DFT results

HSE12s run on ZrNi2P2 (space group I4/mmm), (100) biaxial strain, ε = +1% finished: lowest optical phonon at the zone centre (negative if imaginary) = 143.0 cm⁻¹
DFT-r2SCAN run on Ba2SrO3 (space group P-3m1) (remark: without LO-TO splitting) finished: highest zone-center phonon = 414 cm-1
DFT (LDA) run on LiO8 (space group F222) finished: formation energy = -0.63 eV/atom
rVV10 run on In2BNP2 (space group Cm), using the Ga2BNP2 cell parameters finished: calculated band gap = 0.00 eV
HSE03 run on Ta2CSe2 (space group R-3m) finished: density of states within about 0.2 eV of the Fermi level = 0.198 states/eV per atom
HSE12s run on Hf5AlC2 (space group P-6m2) finished: density of states within about 0.2 eV of the Fermi level = 0.296 states/eV per atom
SevenNet-0 (machine-learned potential) run on Al2Ga2TiO8 (space group C2/m) finished: volume = 11.1 Å³/atom
DFT-r2SCAN run on Cu2ZnSnS2TeSe (space group Cm) finished: formation energy = -0.45 eV/atom
HSEsol run on Sc5C3N (space group P63mc), +3% shear, axes [0001] and [1-100] finished: calculated smallest direct gap = 0.568 eV
mBEEF run on 3C-aluminum nitride, (001) biaxial strain, ε = -1.5% finished: energy relative to the unstrained cell = 4.850 meV/atom, mean in-plane stress, positive in tension = -4.891 GPa
DFT-PBEsol run on HfSeH2 (space group R3m) finished: formation energy = -0.85 eV/atom
DFT-HSE06 run on α-tellurium dioxide, (110) biaxial strain, ε = -1% finished: calculated band gap = 4.10 eV [lab value: unstrained TeO2 (P41212): band gap 3.58 eV (powder, 295 K, diffuse reflectance)]
DFT-PBEsol run on Cd3ZnTe4 (space group Amm2), ε_[100] = -3%, uniaxial finished: volume = 32.2 Å³/atom
HISS+SOC run on PtAu3 (space group C2/m), (001) biaxial strain, ε = +2.4% (remark: doubtful: the average over energy may be far from the value at the Fermi level itself, and can even change the other way) finished: density of states within about 0.2 eV of the Fermi level = 0.275 states/eV per atom
r2SCAN+D3(BJ) run on HfTaSe2Te2 (space group P2/m) finished: formation energy = -0.93 eV/atom
GW (G0W0 from r2SCAN) run on Sn3GeO8 (space group Pmmm) finished: calculated band gap = 2.89 eV